revTPSS gives cubic ammonium chloride (P-43m, No. 215) an E_form of -0.48 eV per atom. When NH4Cl (solid, Pm-3m) is measured, the formation enthalpy is -315 kJ/mol (298 K).
r2SCAN0 gives monoclinic copper niobium oxide CuNb3O8 (P21/c, No. 14) an E_form of -2.62 eV per atom.
vdW-DF-cx predicts that hexagonal vanadium diboride has an E_form of -0.78 eV per atom. Measurements on it find a formation enthalpy of -203.8 kJ/mol (298.15 K).
r2SCAN+U predicts that Magnéli phase violet tungsten oxide has an E_form of -2.17 eV per atom. In the lab, it shows a formation enthalpy of -13800 kJ/mol, or -2.13 eV/atom (monoclinic).
r²SCAN gives Sr(OH)2 (Pnma) an E_form of -1.98 eV per atom. Experiment gives it a formation enthalpy of -959 kJ/mol (298 K).
r2SCAN+D3 predicts that rocksalt europium sulfide (Fm-3m, No. 225) has an E_form of -2.50 eV per atom. Measurements on EuS (Fm-3m) find a formation enthalpy of -443.5 kJ/mol.
PET-MAD (a learned potential that was trained on r2SCAN), at its own relaxed structure and not DFT's predicts that Mg2Pb (Fm-3m) has an E_form of -0.17 eV per atom. In experiments on it, the formation enthalpy is -52 kJ/mol (calcium fluoride structure).
rev-vdW-DF2 predicts that monoclinic Na2Zn3(SeO3)4 (C2/c, No. 15) has an E_form of -1.28 eV per atom.
BEEF-vdW predicts that full-Heusler Ru2TiGe has an E_form of -0.69 eV per atom.
B3LYP predicts that scheelite-type strontium molybdate (I41/a, No. 88) has an E_form of -2.79 eV per atom. In experiments on it, the formation enthalpy is -1561.1 kJ/mol (298 K).
HSE gives cubic Laves phase ScIr2 an E_form of -0.81 eV per atom. In the lab, it shows a formation enthalpy of -199 kJ/mol (by direct synthesis calorimetry).
PBE0 predicts that monoclinic zinc diarsenide has an E_form of -0.23 eV per atom. In experiments on it, the formation enthalpy is -0.11 eV/atom (298 K).
HSE gives monoclinic lithium trivanadate (P21/m, No. 11) an E_form of -2.36 eV per atom.
HSE06+D3 predicts that Sr2AlNbO6 (Fm-3m) has an E_form of -3.22 eV per atom.
B3LYP gives trigonal Ba3Bi2TeO9 (P-3c1, No. 165) an E_form of -1.98 eV per atom.
B3LYP gives FeB-type YNi (Pnma, No. 62) an E_form of -0.58 eV per atom.
HSEsol predicts that corundum-type Mg4Ta2O9 (P-3c1) has an E_form of -3.01 eV per atom.
LAK predicts that rocksalt lead selenide (Fm-3m, No. 225) has an E_form of -0.69 eV per atom. Experiment gives PbSe (Fm-3m) a formation enthalpy of -99.6 kJ/mol.
PET-OMATPES (a learned potential that was trained on r2SCAN), at its own relaxed structure and not DFT's gives B2 GdRh an E_form of -0.81 eV per atom. When GdRh (Pm-3m) is measured, the formation enthalpy is -140 kJ/mol (give or take 0.022, by direct synthesis calorimetry).
GGA-PBEsol predicts that K2Sn2S5 (C2/c) has an E_form of -0.79 eV per atom.
PET-OMATPES (a learned potential that was trained on r2SCAN), at its own relaxed structure and not DFT's gives cubic Ce-Rh compound CeRh3 (Pm-3m, No. 221) an E_form of -0.66 eV per atom.
LAK gives hexagonal Sc-Al compound Sc2Al (P63/mmc, No. 194) an E_form of -0.37 eV per atom.
r2SCAN, corrected for spin-orbit coupling gives pyrite-type MnTe2 (Pa-3) an E_form of -0.40 eV per atom. In experiments on MnTe2 (Pa-3), the formation enthalpy is -125.6 kJ/mol, or -0.4339 eV/atom.
vdW-DF-cx gives tetragonal lithium lutetium fluoride (I41/a, No. 88) an E_form of -3.77 eV per atom.